{"compound": "InAgOS", "space_group": "P3m1", "method": "PBEsol", "formation energy [eV/atom]": -0.53}
{"compound": "Na2VMoO4", "space_group": "C2/m", "method": "PBEsol", "remark": "doubtful", "net magnetic moment [μB/atom]": 0.09}
{"compound": "hexagonal lanthanum oxysulfide", "method": "PBE0@PBE", "calculated smallest direct gap [eV]": 5.567}
{"compound": "A15 PtV₃", "space_group": "Pm-3n", "system": "+1% axial strain in the [001] direction", "method": "PBE", "density [g/cm³]": 10.32, "mean distance to the nearest neighbour [Å]": 2.474, "shortest distance from V to its first shell of neighbours [Å]": 2.391, "longest distance from V to its first shell of neighbours [Å]": 2.967, "mean transverse strain [%]": -0.234}
{"compound": "In₄Se₃S", "space_group": "P-6m2", "method": "PET-OMAD-S+D3(BJ) (machine-learned potential)", "highest zone-centre vibration of the computed cell [cm⁻¹]": 276.6, "energy relative to the P3m1 order [meV/atom]": 0.014}
{"compound": "TiSi₃O₈", "space_group": "P3", "system": "1.5 GPa", "method": "LAK", "hole mass (harmonic mean over directions) [m_e]": 1.942}
{"compound": "platinum ditelluride", "system": "2D sheet, +4% equibiaxial in-plane strain", "method": "optB88-vdW", "energy relative to the unstrained cell [meV/atom]": 36.62, "mean in-plane stress, positive in tension [N/m]": 2.915}
{"compound": "mercury selenide", "space_group": "P3₂21", "method": "HSE06", "calculated band gap [eV]": 1.95, "experiment": "HgSe (F-43m): band gap = 0.0 eV (zero-gap material)"}
{"compound": "ZnGeSe2", "space_group": "R-3m", "method": "LDA", "remark": "without LO-TO splitting", "highest zone-center phonon frequency [cm-1]": 188}
{"compound": "SnCuAg₂", "space_group": "Pmn2₁", "method": "SevenNet-0 (machine-learned potential)", "shear modulus (Hill average) [GPa]": 11.98, "Young's modulus (Hill average) [GPa]": 34.35}
{"compound": "In4C2Ge", "space_group": "R3m", "method": "rev-vdW-DF2", "lattice constant a [Å]": 3.578, "lattice constant c [Å]": 39.44, "density [g/cm³]": 6.334, "mean distance to the nearest neighbour [Å]": 2.438}
{"compound": "Hf3Ti4N7", "space_group": "C2/m", "method": "WC", "density of states within about 0.4 eV of the Fermi level [states/eV per atom]": 0.398}
{"compound": "magnesium aluminate", "space_group": "R3m", "system": "ε_biax = -1.5% in the (0001) plane", "method": "PBE", "remark": "without LO-TO splitting", "highest zone-center phonon frequency [cm-1]": 774, "experiment": "unstrained MgAl2O4 (cubic spinel, Fd-3m): highest zone-centre phonon = 782 cm⁻¹ (single crystal, Raman spectroscopy)"}
{"compound": "Pt₃Fe₂Mn", "space_group": "P2/m", "method": "r2SCAN", "remark": "doubtful: it includes the strain energy of another functional's geometry", "formation energy [eV/atom]": -0.43}
{"compound": "Ni₆CoFe", "space_group": "R-3m", "method": "PBEsol", "density of states within about 0.2 eV of the Fermi level [states/eV per atom]": 1.196, "spin polarisation near the Fermi level [%]": -66.99, "largest spin moment on one atom [μB]": 2.786}
{"compound": "titanium dioxide(B)", "method": "PBE", "mean electron effective mass [m_e]": 2.01, "experiment": "TiO2 (anatase, I41/amd): electron mass = 1 m_e (single crystal)"}
{"compound": "HfTi3V2N6", "space_group": "Pmm2", "method": "MACE-MPA-0 (machine-learned potential)", "remark": "without LO-TO splitting", "highest zone-center phonon frequency [cm-1]": 605}
{"compound": "CoFe₆", "space_group": "C2/m", "system": "+1.6% biaxial strain in (001), no Poisson relaxation", "method": "PBE", "mean distance to the nearest neighbour [Å]": 2.466, "shortest distance from Fe to its first shell of neighbours [Å]": 2.466, "longest distance from Fe to its first shell of neighbours [Å]": 2.516}
{"compound": "PbSnSTe", "space_group": "Pmm2", "system": "+1% biaxial strain in the (001) plane, other dimensions held", "method": "LDA", "mean distance to the nearest neighbour [Å]": 2.902, "shortest distance from S to its first shell of neighbours [Å]": 2.725, "longest distance from S to its first shell of neighbours [Å]": 3.073}
{"compound": "MoPF", "space_group": "P-6m2", "method": "rev-vdW-DF2", "density of states within about 0.2 eV of the Fermi level [states/eV per atom]": 0.858, "spin polarisation near the Fermi level [%]": 35.86, "largest spin moment on one atom [μB]": 0.533}
{"compound": "SnWS₃Se", "space_group": "P3m1", "method": "rev-vdW-DF2", "density of states within about 0.2 eV of the Fermi level [states/eV per atom]": 0.231}
{"compound": "ScIn₃O₆", "space_group": "R32", "method": "PBEsol", "formation energy [eV/atom]": -2.14}
{"compound": "WMo", "space_group": "C2/m", "system": "+1.5% uniaxial strain along [010]", "method": "EAM (force field)", "volume [Å³/atom]": 15.9}
{"compound": "NbTaK₂O₆", "space_group": "P4/mmm", "system": "10 GPa", "method": "HSE06@PBE", "calculated smallest direct gap [eV]": 3.906}
{"compound": "Ti₂CaSr₂O₇", "space_group": "I4mm", "system": "ε_biax = +2.25% in the (100) plane", "method": "PBE", "volume [Å³/atom]": 13.3}
{"compound": "In₂Sc₂YN₅", "space_group": "R3m", "method": "PBE", "remark": "without LO-TO splitting", "highest zone-center phonon frequency [cm-1]": 586}
{"compound": "rock-salt yttrium monoselenide", "space_group": "Fm-3m", "method": "MACE-MPA-0 (machine-learned potential)", "remark": "without LO-TO splitting", "highest zone-center phonon frequency [cm-1]": 170}
{"compound": "TiCuPt", "space_group": "F-43m", "method": "PBEsol", "formation energy [eV/atom]": -0.10}
{"compound": "MoNbSe₃Te", "space_group": "P3m1", "method": "rev-vdW-DF2", "formation energy [eV/atom]": -0.65}
{"compound": "SnAuMgAg", "space_group": "F-43m", "system": "1.5 GPa", "method": "PBE", "density of states within about 0.2 eV of the Fermi level [states/eV per atom]": 0.303, "mean Fermi velocity [10⁵ m/s]": 8.795}
{"compound": "B-alpha cesium tin iodide", "system": "-2% axial strain in the [001] direction", "method": "LDA", "calculated smallest direct gap [eV]": 0.236}
{"compound": "hexagonal diamond silicon", "space_group": "P6₃/mmc", "system": "ε_biax = +1% in the (10-10) plane", "method": "SCC-DFTB (tight binding)", "mean electron effective mass [m_e]": 0.09, "experiment": "unstrained Si (phase not stated): electron mass = 0.19 m_e (lowest value of the anisotropic mass)"}